DFT results

compound, space group, case, method, remark, result, experiment
CdZnGe2As4, I-4, -, HSE06, -, computed Eg^dir 0.672 eV, -
AgMg2AlO4, I-42m, -, r2SCAN+rVV10, -, directional harmonic mean hole mass ⟨1/mh*⟩⁻¹ 1.930 mₑ, -
L12 VPd3, -, -, HSE06, doubtful; without LO-TO splitting, top zone-centre optical mode 195 cm-1, -
MgBeGe2As4, "I-4, no. 82", -, SCAN0, -, computed Eg^dir 2.218 eV, -
GaAl2BN4, P3m1, -, PBEsol, -, "C13 101.0 GPa; C33 518.9 GPa; C44 99.56 GPa; Poisson's ratio (Hill) 0.314; theoretical Vickers hardness (Hv, empirical model) 13.97 GPa; longitudinal wave speed cL in a polycrystal 9.089 km/s", -
CdHg3O4, Pm, -2% biaxial strain in the (010) plane, rVV10, -, mean atomic volume 16.0 Å^3/atom, -
Au6Ag, "P4/mmm, no. 123", -, PBEsol, without LO-TO splitting, top zone-centre optical mode 164 cm-1, -
Si3GeSn2, "P3m1, no. 156", -2.25% (0001) biaxial strain, vdW-DF3-opt2, -, "near-Fermi-level density of states (DOS, window half-width ≈ 0.2 eV) 0.038 states/eV per atom; strain-induced change in total energy 12.22 meV per atom; mean in-plane stress σ∥ (positive = tensile) -3.435 GPa", -
PbZn3SeTe3, "Pmm2, no. 25", keeping the PbCd3SeTe3 lattice, PBEsol, -, ε(0) 15.2, -
sphalerite (ZnS), -, under +2.25% shear between [110] and [001], r2SCAN+D3(BJ)-ATM, without LO-TO splitting, top zone-centre optical mode 281 cm-1, unstrained ZnS (F-43m): highest zone-centre phonon = 276.9 cm⁻¹ (inelastic neutron scattering at room temperature)
Fr3ScF6, "I4/m, no. 87", -, r2SCAN, -, electron effective mass m* 0.40 mₑ, -
La2Ag4ZnIn3, "Amm2, no. 38", under +2.25% shear between [100] and [010], PET-OMAD-S (machine-learned potential), without LO-TO splitting, top zone-centre optical mode 220 cm-1, -
Pb3MgZnTe5, "R3m, no. 160", -, HSE06, doubtful: the gap is so narrow that the bands may be crossed or inverted, computed Eg^dir 1.145 eV, -
VTaO5, "C2/c, no. 15", -, PET-OMAD-S (machine-learned potential), without LO-TO splitting, top zone-centre optical mode 996 cm-1, -
LaScSe2, "P4/mmm, no. 123", keeping the YScSe2 lattice, r2SCAN, -, "near-Fermi-level density of states (DOS, window half-width ≈ 0.2 eV) 0.604 states/eV per atom; average Fermi velocity 6.157 10⁵ m/s; direction-averaged ωp 5.779 eV; intraband plasma energy for polarisation parallel to the basal plane 5.792 eV; Drude ħω_p (c-axis component) 5.751 eV; ρ × λ (directional average) 10.51 10⁻¹⁶ Ω m²", -
BaSrCd4N4, "C2/m, no. 12", -, r2SCAN, -, average distance from Sr to its 6 nearest neighbors 2.791 Å; average distance from Ba to its 6 nearest neighbors 2.822 Å, -
HfSe2, "P63mc, no. 186", -, LDA, -, mean atomic volume 23.8 Å^3/atom, -
Mg2HgZnSe4, "R3m, no. 160", -, r2SCAN, -, "min. optical phonon freq. at Γ (imag. as negative) 22.39 cm-1; average κL at room temperature 2.422 W/(m K); κL (⊥ c, 300 K) 3.252 W/(m K); mean phonon thermal conductivity κph at room temperature, excluding phonon-isotope scattering 2.494 W/(m K)", -
NaScS2, "P-3m1, no. 164", -, PBEsol on HSE06 bands+SOC, -, hole mobility μh at room temperature (averaged over directions) 31.56 cm2/V·s; hole mobility within the (001) plane at room temperature 44.84 cm2/V·s; hole mobility along the c axis at room temperature 5.002 cm2/V·s, -
Si5C3Ge2, "I-4m2, no. 119", -, HSE06, -, computed band-gap energy 0.00 eV, -
Sc6In4GaSn, "I4/mmm, no. 139", -, LDA, -, "near-Fermi-level density of states (DOS, window half-width ≈ 0.4 eV) 0.941 states/eV per atom", -
Sr2SnPbSi, "Pm, no. 6", +1.2% (010) biaxial strain, HSE06, -, min. optical phonon freq. at Γ (imag. as negative) 50.46 cm-1, -
AgPN2, "I-42d, no. 122", -, PET-OMat-S (machine-learned potential), -, C44 107.1 GPa; Poisson's ratio (Hill) 0.295; longitudinal wave speed cL in a polycrystal 6.793 km/s; polycrystalline transverse sound velocity 3.661 km/s; Debye temperature (elastic) 542.6 K, -
Hf3C2N, "P-3m1, no. 164", under +5.4% shear between [0001] and [1-100], SevenNet-0 (machine-learned potential), -, min. optical phonon freq. at Γ (imag. as negative) 83.89 cm-1, -
MgCuTeF, "P4/nmm, no. 129", -, HISS+SOC, -, computed band-gap energy 1.06 eV, -
Cu2MoBr6, R-3, +1.2% biaxial strain in the (0001) plane, r2SCAN+D3(BJ), -, min. optical phonon freq. at Γ (imag. as negative) 46.01 cm-1, -
W3Ti, "Fm-3m, no. 225", keeping the W3Mo lattice, PBEsol+DMFT, -, largest screened d-shell local moment in the paramagnetic phase 0.115 Bohr magnetons; largest instantaneous d-electron local moment 1.588 Bohr magnetons; m*/m_band 1.047, -
NbRuMo4, P3m1, -, PBEsol, -, min. optical phonon freq. at Γ (imag. as negative) 125.4 cm-1; basal-plane ρe-ph at room temperature 38.90 μΩ·cm; c-axis resistivity due to electron-phonon scattering at room temperature 27.56 μΩ·cm; λep 0.702; electron mean free path at room temperature 3.882 nm, -
TaNb2V2N5, "P3m1, no. 156", -, SevenNet-l3i5 (machine-learned potential), -, C44 16.62 GPa; Poisson's ratio (Hill) 0.386; longitudinal wave speed cL in a polycrystal 6.556 km/s; polycrystalline transverse sound velocity 2.825 km/s; Debye temperature (elastic) 434.6 K, -
AgZn2InO4, "I-42m, no. 121", -1% uniaxial strain parallel to [110], r2SCAN, -, "strain-induced change in total energy 0.323 meV per atom; uniaxial stress (+ tensile, − compressive) -0.752 GPa", -
PdPtNi2Te8, C2/m, -, rVV10, -, mean atomic volume 25.2 Å^3/atom, -
W3Mo, "Fm-3m, no. 225", -, EAM (force field), -, mean atomic volume 15.9 Å^3/atom, -